silver tetracyanoborate (AgBC$_4$N$_4$) (space group P-43m), biaxial ε$_∥$ = -0.8%, (001) plane; hybrid DFT (HSE06); computed band gap 6.04 eV
distrontium stannate (Sr$_2$SnO$_4$) (space group P4$_2$/ncm), uniaxial strain ε = -1% along [001]; hybrid DFT (HSE06); computed band gap 4.64 eV; vs experimental value: unstrained Sr2SnO4 (Cmce): optical gap = 4.6 eV (roughly, at an unstated temperature, by optical absorption)
LuFeNO (space group P4/mmm), spin-parallel state; rev-vdW-DF2; density of states within about 0.4 eV of the Fermi level 0.652 states/eV per atom; spin polarisation near the Fermi level -73.53 %; largest spin moment on one atom 3.361 μB
AgBr$_3$ (space group R-3m); hybrid DFT (HSE06); computed smallest direct gap 1.253 eV
ordered W$_{1.5}$Mo$_{1.5}$Pt (space group P-4m2), biaxial ε$_∥$ = +2.4%, (001) plane; LDA+SOC; density of states within about 0.2 eV of the Fermi level 0.900 states/eV per atom
ScMg$_5$ (space group Cm), under 1 GPa pressure; OFR2; density of states within about 0.2 eV of the Fermi level 0.670 states/eV per atom
KrF$_3$ (space group P2$_1$/c); PET-MAD-S 1.6+D3(BJ) (machine-learned potential); bulk modulus 11 GPa
C$_3$H$_7$NO$_2$ (space group P-1); DFT-LDA (remark: doubtful); hole mass (harmonic mean over directions) 4.449 m_e
VMo2Si3C6 (space group P3m1); SCAN+rVV10 (remark: doubtful: the cell isn't fully relaxed); density of states within about 0.4 eV of the Fermi level 0.296 states/eV per atom
NaSr$_4$Ta$_3$O$_{12}$ (space group Im-3m); DFT (r2SCAN); volume 13.4 Å³ per atom
Bi$_4$S$_3$ (space group R-3m); r2SCAN+D3(BJ); density 7.727 g/cm³; mean distance to the nearest neighbour 2.854 Å; lattice constant a 4.161 Å; lattice constant c 80.17 Å; mean distance from the S site to its first shell of neighbours 2.873 Å; vs experimental value: Bi4S3 (ikunolite, R-3m): density = 7.97 g/cm³
C$_8$H$_{10}$N$_{14}$O$_4$ (space group P-1); vdW-DF; computed smallest direct gap 2.185 eV
Cs2TlBr3 (space group Immm); RS-DDH; computed smallest direct gap 5.711 eV
Cu$_3$In$_2$Sn$_3$ (space group R-3m), cell parameters taken from Ag$_3$In$_2$Sn$_3$; r2SCAN+rVV10 (remark: doubtful); density of states within about 0.2 eV of the Fermi level 0.344 states/eV per atom
TiSnPt2S8 (space group C2/m), -0.8% uniaxial strain along [001]; DFT (r2SCAN); computed band gap 0.57 eV
Nb$_2$MoWS$_6$Se$_2$ (space group P1); r2SCAN-L; density of states within about 0.4 eV of the Fermi level 0.458 states/eV per atom
ZnSnO$_2$ (space group Pmmn); revTPSS; electron effective mass 0.16 electron masses
OsSb$_6$O$_{12}$ (space group R-3); DFT-LDA (remark: doubtful: it includes the strain energy of another functional's geometry); formation energy -1.39 eV per atom
ZrPd8 (space group I4/mmm), at 4 GPa; DFT (PBEsol); density of states within about 0.2 eV of the Fermi level 0.924 states/eV per atom
Mg3MoN4 (space group Pmn21), -0.75% biaxial strain in the (010) plane; hybrid DFT (HSE06); computed smallest direct gap 4.405 eV; energy relative to the unstrained cell 0.998 meV/atom; mean in-plane stress, positive in tension -1.529 GPa
Rb2SrCdSb2 (space group P-4m2); HSEsol; computed smallest direct gap 1.088 eV
Cs$_2$CdZnF$_6$ (space group Fm-3m); optB88-vdW; formation energy -2.80 eV per atom
MnHgSSe (space group P3m1); MACE-MPA-0 (machine-learned potential) (remark: not the ground state); formation energy -0.31 eV per atom
K2AlH5 (space group P4/mmm); DFT (r2SCAN); elastic Debye temperature 437.3 K